{"compound": "Sc₂InAl₃N₆", "space_group": "Cm", "system": "biaxially strained by -1.5% in the (001) plane", "method": "DFT-r2SCAN", "unit cell dimension a [Å]": 9.954, "b-axis lattice constant [Å]": 3.001, "length of lattice vector c [Å]": 8.897, "ρ_calc [g cm⁻³]": 5.107, "average nearest-neighbor distance [Å]": 2.057, "smallest first-neighbour distance of nitrogen [Å]": 2.003}
{"compound": "hcp Co", "space_group": "P63/mmc", "method": "EAM (force field)", "C44 [GPa]": 65.12, "experiment": "C44 75 GPa (single crystal, ultrasound)"}
{"compound": "Al4SeS3", "space_group": "P3m1", "method": "GW (G0W0 from PBE)", "calculated band gap [eV]": 2.22}
{"compound": "CdHgSe2", "space_group": "P-4m2", "system": "-0.5% biaxial strain in the (001) plane", "method": "DFT-HSE06", "calculated lowest direct bandgap [eV]": 0.559}
{"compound": "Fe₂MnPd₃Ni₂", "space_group": "Pmmm", "method": "MACE-MPA-0 (machine-learned potential)", "remark": "not the ground state", "V/N [A^3/atom]": 13.5}
{"compound": "LaYLu2O6", "space_group": "Pm", "system": "+2% uniaxial strain along [100]", "method": "revPBE", "direction-averaged hole mass mh (harmonic mean) [m0]": 1.089}
{"compound": "zinc-blende GaSb", "system": "uniaxial strain ∥ [001]: +1.6%, transverse dimensions constant", "method": "DFT-PBE", "remark": "without LO-TO splitting", "ω_max(Γ) [cm-1]": 214, "experiment": "GaSb (F-43m): highest zone-centre phonon 226 cm⁻¹ (by Raman scattering, on a bulk sample)"}
{"compound": "MgLu₂O₄", "space_group": "I4/mmm", "method": "rSCAN", "direction-averaged hole mass mh (harmonic mean) [m0]": 1.355}
{"compound": "BaCaSi4", "space_group": "P-3m1", "system": "on the lattice of BaSrSi4", "method": "DFT-PBE", "electronic DOS in a window of about ±0.2 eV centered on the Fermi energy [states/eV per atom]": 0.229}
{"compound": "ZnRh₂O₄ spinel", "method": "DFT-PBEsol", "direction-averaged hole mass mh (harmonic mean) [m0]": 2.340}
{"compound": "cubic CsGeI₃", "method": "HSE06@PBE", "calculated band gap [eV]": 0.92, "experiment": "CsGeI3 (R3m): band gap 1.74 eV (300 K, band-edge photoluminescence peak)"}
{"compound": "Al₂B₃N₄P", "space_group": "Cm", "system": "under 6 GPa", "method": "HSE06@PBE", "calculated lowest direct bandgap [eV]": 1.397}